DFT results

DFT-PBEsol predicts that CoNi2Li (P4/mmm) (on the lattice of CoNi2Zn) has a mean density of states in a window of roughly ±0.2 eV centred on EF of 0.772 states/eV per atom, a ⟨vF⟩ of 3.249 10⁵ m/s, a spin polarization near the Fermi level of -60.12 %, a highest spin moment of any atom of 1.639 μB, a MAE (positive for easy axis) of 0.010 meV/atom and a Ku of 0.153 MJ/m³.
DFT-r2SCAN gives TiZrN2 (C2/m) (on the lattice of HfZrN2) an avg. NN distance rNN of 2.225 angstrom and a ⟨dNN⟩ (Ti site, 6-fold coordination) of 2.246 angstrom.
DFT-PBEsol gives PbCdSe2 (I-42d) a formation energy of -0.4 eV per atom.
DFT-PBEsol gives CuGaTeS (Cc) (+1% biaxial strain in the (001) plane) a strain-induced change in total energy of 1.052 meV/atom and a mean in-plane stress σ∥ (positive = tensile) of 0.793 GPa.
DFT-r2SCAN predicts that Ru2CuNiAl4 (P4mm) has a mean density of states in a window of roughly ±0.2 eV centred on EF of 0.427 states/eV per atom, a shear modulus (VRH average) of 90.26 GPa, a Young's modulus E in the Hill approximation of 232.2 GPa, a C11 of 268.1 GPa, a C12 of 121.5 GPa and a C13 of 148.5 GPa.
DFT-HSE06 predicts that ScTi2NiO6 (R3) (remark: doubtful) has a calculated E_gap of 1.1 eV.
DFT-r2SCAN predicts that LaVMnP2 (I-4m2) (remark: doubtful) has a lowest optical-branch frequency at the BZ center (negative for an imaginary mode) of 106.5 cm-1.
DFT-HSE06 gives Na2VS2F (C2/m) (+1.12% shear strain between [010] and [100]) a net magnetization of 0.0 μB/atom.
LAK gives YScC3N6 (Cm) a median ħω of optical transitions of 6.940 eV.
DFT-r2SCAN predicts that rock-salt GaTe (at 6 GPa) has a cell volume per atom of 23 Å^3/atom. Experimentally, GaTe (C2/m) at ambient pressure has a volume of 29.94 Å³/atom (diffraction).
DFT-HSE06 gives Co9AgCu2 (P-1) (-1% biaxial strain in the (001) plane) a mean density of states in a window of roughly ±0.4 eV centred on EF of 0.297 states/eV per atom, a spin polarization near the Fermi level of -28.72 %, a highest spin moment of any atom of 2.212 μB, a strain-induced change in total energy of 1.513 meV/atom and a mean in-plane stress σ∥ (positive = tensile) of -1.826 GPa.
rVV10 gives XeF4 (I4/m) (at 8 GPa) a calculated smallest valence-to-conduction band gap at the same k-point of 2.667 eV.
SCAN gives CsHgInCl6 (P312) a formation energy of -1.4 eV per atom.
OFR2 gives VCu5 (Cmmm) a mean density of states in a window of roughly ±0.2 eV centred on EF of 0.629 states/eV per atom, a spin polarization near the Fermi level of 25.77 % and a highest spin moment of any atom of 1.792 μB.
DFT-PBEsol gives Mn6Te5S (R32) (remark: not the ground state) a C13 of 23.97 GPa, a C33 of 54.72 GPa, a C44 of 39.96 GPa, a highest spin moment of any atom of 3.404 μB, a Voigt-Reuss-Hill Poisson ratio ν_VRH of 0.210 and a longitudinal sound velocity vl (polycrystalline) of 3.351 km/s.
DFT-PBEsol gives Ti2WP2 (P4/mbm) (on the lattice of Ti2WB2) a bulk elastic modulus of 443 GPa.